Calculated properties

Task: estimate the r²SCAN+rVV10 result for trigonal Bi4GeTe7 [P-3m1, No. 164].
Answer: unit cell dimension a 4.359 Å and unit-cell parameter c 24.436 Å
Experimentally, it has a = 4.36 Å (GeSb4Te7 type, trigonal).

Task: estimate the rev-vdW-DF2 result for C [Fd-3m] (remark: without LO-TO splitting).
Answer: ω_max(Γ) 1296 cm-1
Measurements on C (Fd-3m) find a highest zone-centre phonon of 1332 cm⁻¹ (diamond, single crystal, Raman).

Task: estimate the optB88-vdW result for Ni2SiO4 spinel.
Answer: unit cell dimension a 8.100 Å
As measured, it has a = 8.044 Å (spinel, single crystal, single-crystal X-ray diffraction).

Q: What does optB86b-vdW give for monoclinic TaNi3 [P2_1/m, No. 11]?
A: The m_spin(Ni) is 0.00 Bohr magnetons.

Q: What does PBE0 give for LaAl [Cmcm]?
A: The atomic volume is 26.6 Å^3/atom.

Q: What does RPBE give for triclinic TlInP2Se6 [P-1, No. 2] (remark: it relaxed far from the starting structure)?
A: The theoretical E_g is 1.56 eV.

Task: estimate the vdW-DF-cx result for K2AgIn3Se6 [C2/c].
Answer: atomic volume 30.1 Å^3/atom
Experimentally, it has a volume of 29.69 Å³/atom (293 K, diffraction).

Task: estimate the HSE result for rutile-type CoF2.
Answer: formation enthalpy -2.52 eV/atom
When it is measured, the formation enthalpy is -666 kJ/mol, or -2.3 eV/atom (tetragonal).

Task: estimate the DD-r²SCANH with spin-orbit coupling result for cubic ZnS2 [Pa-3, No. 205] (at the r²SCAN equilibrium geometry).
Answer: theoretical lowest direct bandgap 2.93 eV

Q: What does BLYP give for B1 KF?
A: The bulk elastic modulus is 28 GPa.
Measurements on it find a bulk modulus of 31.7 GPa.

Q: What does QSGW give for spinel ZnSc2S4 (at the r²SCAN equilibrium geometry)?
A: The theoretical lowest direct bandgap is 2.48 eV.
Measurements on it find a band gap of 2.1 eV (powder, 300 K, optical).

Q: What does r²SCAN+U+rVV10 give for CdCl2-type CoCl2 [R-3m, No. 166]?
A: The m_spin(Co) is 2.67 Bohr magnetons.
Experimentally, CoCl2 (R-3m) has an ordered moment of 3.1 μB (rhombohedral, for Co, neutron diffraction).

Q: What does r²SCAN-L give for monoclinic NbS2Cl2 [C2/m, No. 12]?
A: The atomic volume is 22.8 Å^3/atom.
When NbS2Cl2 (C2/m) is measured, the volume is 21.90 Å³/atom (diffraction).

Task: estimate the GGA-PBE result for Rb2TeI6 [Fm-3m].
Answer: atomic volume 47.2 Å^3/atom

Q: What does vdW-DF-cx give for cubic Tl2Cd2(SO4)3 [P2_13, No. 198]?
A: The formation enthalpy is -1.37 eV/atom.

Task: estimate the GGA-PBE result for tetragonal ZrO2.
Answer: atomic volume 11.5 Å^3/atom
When ZrO2 (P42/nmc) is measured, the volume is 11.13 Å³/atom (diffraction).

Task: estimate the DFT-LDA result for chalcopyrite AgAlTe2.
Answer: unit cell dimension a 6.210 Å and unit-cell parameter c 12.014 Å
In the lab, it shows a = 6.309, c = 11.85 Å (chalcopyrite, 298 K).

Task: estimate the r²SCAN result for cubic Ca3Al2Si3O12 [Ia-3d, No. 230].
Answer: formation enthalpy -3.32 eV/atom
As measured, it has a formation enthalpy of -6636.5 kJ/mol (grossular, 298 K, derived from experimental results).

Q: What does vdW-DF-cx give for tetragonal Eu2ZnGe2OS6 [P-42_1m, No. 113]?
A: The m_spin(Eu) is 6.68 Bohr magnetons.

Task: estimate the r²SCAN result for rocksalt PbTe [Fm-3m, No. 225].
Answer: unit cell dimension a 6.540 Å
As measured, it has a = 6.465 Å (295 K, synchrotron X-ray powder diffraction).

Task: estimate the PBE+D3 result for hexagonal Pd2Si [P-62m, No. 189].
Answer: net spin moment 0.00 μB per atom

Q: What does r²SCAN give for orpiment (As2S3)?
A: The formation enthalpy is -0.17 eV/atom.
Experimentally, it has a formation enthalpy of -96.2 kJ/mol (orpiment, 298.15 K).

Q: What does vdW-DF2 give for orthorhombic CsTmCdTe3 [Cmcm, No. 63]?
A: The formation enthalpy is -1.09 eV/atom.

Task: estimate the BEEF-vdW result for orthorhombic LaRh [Cmcm, No. 63].
Answer: unit cell dimension a 4.003 Å, b 11.377 Å and unit-cell parameter c 4.287 Å

Q: What does vdW-DF3-opt2 give for C15 YIr2 [Fd-3m]?
A: The atomic volume is 17.8 Å^3/atom.
Measurements on it find a volume of 17.58 Å³/atom (diffraction).

Q: What does r²SCAN give for alpha-Mg3Bi2 [P-3m1, No. 164]?
A: The E_coh is 2.26 eV/atom.

Task: estimate the DD-r²SCANH with spin-orbit coupling result for gamma-CuI (r2SCAN+rVV10 optimized structure).
Answer: theoretical E_g 2.91 eV
In the lab, CuI (F-43m) shows a band gap of 2.95 eV (sphalerite, 298 K, direct).

Q: What does rev-vdW-DF2 give for CeCoIn5 [P4/mmm]?
A: The net spin moment is 0.13 μB per atom.

Task: estimate the r²SCAN, corrected for spin-orbit coupling result for InSb2S4Cl [C2/m].
Answer: theoretical lowest direct bandgap 1.80 eV
Measurements on InSb2S4Cl (C2/m) find a band gap of 1.8 eV (UV-vis diffuse reflectance).

Task: estimate the GGA-PBEsol result for LaPt [Cmcm].
Answer: atomic volume 24.3 Å^3/atom

Q: What does vdW-DF2 give for monoclinic BiVO2(SeO3)2 [P2_1/c, No. 14]?
A: The theoretical lowest direct bandgap is 2.52 eV.

Q: What does r²SCAN0 give for rutile MgF2 [P4_2/mnm, No. 136]?
A: The highest zone-center phonon frequency with LO-TO splitting is 639 cm-1.